Simulation summary

| Compound | Symmetry | Case | Theory | Remark | Result | experiment |
|---|---|---|---|---|---|---|
| As4 Be2 Si1 Sn1 | I$\bar{4}$ | -0.8% biaxial strain in the (110) plane | PET-OMat-S (machine-learned potential) | - | lowest zone-center optical phonon frequency (negative if imaginary) 93.39 1/cm | - |
| NiAuSn | I4/mmm | +0.75% uniaxial strain along [100] | SevenNet-0 (machine-learned potential) | - | lowest zone-center optical phonon frequency (negative if imaginary) 33.50 1/cm | - |
| rubidium rhodium telluride (RbRhTe$_{2}$) | R$\bar{3}$m | on the lattice of KRhTe2 | DFT-PBEsol | - | lowest zone-center optical phonon frequency (negative if imaginary) 73.24 1/cm | - |
| Al4 N3 P1 | Pmm2 | - | PET-MAD-S 1.6 (machine-learned potential) | - | lowest zone-center optical phonon frequency (negative if imaginary) 192.6 1/cm | - |
| Ga2 Ge1 N4 Zn1 | Pm | - | DFT-PBEsol | - | lowest zone-center optical phonon frequency (negative if imaginary) 123.0 1/cm | - |
| Ac1 O6 S1 Sc1 | P312 | - | DFT-r2SCAN | - | lowest zone-center optical phonon frequency (negative if imaginary) 70.26 1/cm; direction-averaged optical dielectric constant 3.708; isotropically averaged refractive index n(λ → ∞) 1.926; optical birefringence (extraordinary minus ordinary) -0.084 | - |
| rubidium magnesium silver telluride (RbMgAgTe$_{2}$) | I$\bar{4}$m2 | -0.5% uniaxial strain along [001] | DFT-r2SCAN | - | lowest zone-center optical phonon frequency (negative if imaginary) 44.80 1/cm; direction-averaged optical dielectric constant 5.405; isotropically averaged refractive index n(λ → ∞) 2.325 | - |
| Al4 As3 Ga1 P2 | I$\bar{4}$m2 | - | GFN1-xTB (tight binding) | - | lowest zone-center optical phonon frequency (negative if imaginary) 55.83 1/cm | - |
| Al6 As5 P1 | C222 | +0.75% biaxial strain in the (001) plane | DFT-PBEsol | - | lowest zone-center optical phonon frequency (negative if imaginary) 88.94 1/cm; Tr(κ$_{L}$)/3 at 300 K 41.81 W/(m·K); mean κ$_{lat}$ of the monoisotopic crystal at T = 300 K 41.81 W/(m·K) | - |
| WTi4 | C2/m | - | DFT-r2SCAN | - | lowest zone-center optical phonon frequency (negative if imaginary) 105.8 1/cm | - |
| Ge1 O2 | Pna2$_{1}$ | -0.5% uniaxial strain along [100] | DFT-PBEsol | - | lowest zone-center optical phonon frequency (negative if imaginary) 84.65 1/cm; direction-averaged optical dielectric constant 2.889; isotropically averaged refractive index n(λ → ∞) 1.700 | unstrained Ge1 O2 (P42/mnm): electronic permittivity = 4.1 (in the basal plane); unstrained Ge1 O2 (quartz, P3121): refractive index = 1.735 |
| lithium barium zirconium sulfide (Li$_{2}$Ba$_{2}$ZrS$_{5}$) | C2/m | +1% biaxial strain in the (001) plane | DFT-PBEsol | - | lowest zone-center optical phonon frequency (negative if imaginary) 29.52 1/cm | - |
| ZnPd$_{2}$Al$_{4}$ intermetallic | Cmmm | - | DFT-PBEsol | - | lowest zone-center optical phonon frequency (negative if imaginary) 92.02 1/cm; EPC constant λ 0.376; 300 K electron mean free path 13.63 nm | - |
| NaPt2S3 | R-3m | on the lattice of NaPt2Se3 | PET-OMAD-S+D3(BJ) (machine-learned potential) | doubtful: it relaxed to a cell whose proportions differ from the given one's by over 8% | lowest zone-center optical phonon frequency (negative if imaginary) 74.15 1/cm | - |
| Ag2HgGeSe2Te2 | Fmm2 | - | PET-OMAD-S (machine-learned potential) | - | lowest zone-center optical phonon frequency (negative if imaginary) 15.86 1/cm | - |
| magnesium carbide (Mg$_{2}$C$_{3}$) | C2/m | -1.5% biaxial strain in the (100) plane | DFT-r2SCAN | - | lowest zone-center optical phonon frequency (negative if imaginary) 244.7 1/cm | - |
| rock-salt SrO | Fm-3m | +3.6% shear strain between [001] and [110] | N12 | - | lowest zone-center optical phonon frequency (negative if imaginary) 198.6 1/cm | - |
| As2 P1 Sc6 Se3 | C2/m | +1.2% uniaxial strain along [100] | PET-OMat-S (machine-learned potential) | - | lowest zone-center optical phonon frequency (negative if imaginary) 91.31 1/cm | - |
| KAl2NbO6 | C2/m | - | MACE-MPA-0 (machine-learned potential) | - | lowest zone-center optical phonon frequency (negative if imaginary) -116.6 1/cm | - |
| C1 Ge1 Pb2 | P3m1 | - | PET-MAD-S 1.6 (machine-learned potential) | - | lowest zone-center optical phonon frequency (negative if imaginary) 20.44 1/cm | - |
| Ag2Sn3 | P-3m1 | on the lattice of Ag2In3 | DFT-r2SCAN | - | lowest zone-center optical phonon frequency (negative if imaginary) 37.15 1/cm | - |
| C1 Si6 Sn1 | Pm | -2.25% biaxial strain in the (100) plane, other dimensions held | PET-OMat-S (machine-learned potential) | - | lowest zone-center optical phonon frequency (negative if imaginary) 58.52 1/cm | - |
| Rb4 S1 Se1 | P4/mmm | - | r2SCAN+D4 | - | lowest zone-center optical phonon frequency (negative if imaginary) 50.62 1/cm; direction-averaged optical dielectric constant 3.050; isotropically averaged refractive index n(λ → ∞) 1.746; optical birefringence (extraordinary minus ordinary) 0.001 | - |
| NiAs-type SnCu | - | +2% biaxial strain in the (0001) plane | DFT-PBEsol | - | lowest zone-center optical phonon frequency (negative if imaginary) 106.5 1/cm | - |